PdIn in Pm-3m was studied in GGA-PBEsol, where its electronic density of states near the Fermi level (within about 0.2 eV) equals 0.351 states/eV per atom.

Within SevenNet-0+D3(BJ) (machine-learned potential), inverse perovskite Ti3InN ([110] axis strained uniaxially by +0.75%) is found to have an average volume per atom of 14.3 Å3/atom.

orthorhombic Ni4AuCuSn2 in Amm2 ([100] axis strained uniaxially by -0.5%) was studied in SevenNet-l3i5 (machine-learned potential), where its strain-induced change in total energy equals 0.104 meV/atom and its longitudinal stress in uniaxial tension (+) or compression (−) equals -0.485 GPa.

Within GGA-PBEsol, orthorhombic SrTiO3 in Amm2 (under 3 GPa pressure) is found to have a maximum first-shell Sr–neighbour separation r_max of 2.748 Å and a volumetric change of -1.710 %.

HfZrNb2Si4 in Pmmm (at 9 GPa) was studied in GGA-PBEsol, where its maximum first-shell Si–neighbour separation r_max equals 2.972 Å and its volumetric change equals -5.452 %.

Within LDA, orthorhombic Ta3V2N5 in Amm2 is found to have a heat of formation of -1.50 eV/atom.

Within HSE06@PBE, a sheet of Ga2S3 is found to have an ionization energy of 7.09 eV.

tetragonal HfSiO4 in I-4m2 was studied in GGA-PBEsol (remark: without LO-TO splitting), where its highest optical phonon frequency at Γ equals 803 cm^-1. Experimentally, HfSiO4 (I41/amd) has a highest zone-centre phonon of 1022 cm⁻¹ (powder, Raman spectroscopy).

Within GGA-PBE, monoclinic Ga2ScBN4 in Cm (at the lattice parameters of Ga2AlBN4) is found to have a computed direct gap Eg,dir of 2.636 eV.

orthorhombic WMo3Te8 in Pmm2 (biaxially strained by -1.6% in the (010) plane) was studied in HSE06@PBE, where its computed direct gap Eg,dir equals 1.217 eV.

Within PET-MAD-S 1.6 (machine-learned potential), monoclinic La5N4P in C2/m (remark: without LO-TO splitting) is found to have a highest optical phonon frequency at Γ of 398 cm^-1.

orthorhombic HfZrSi4 in F222 was studied in PET-OMat-S (machine-learned potential) (remark: without LO-TO splitting), where its highest optical phonon frequency at Γ equals 353 cm^-1.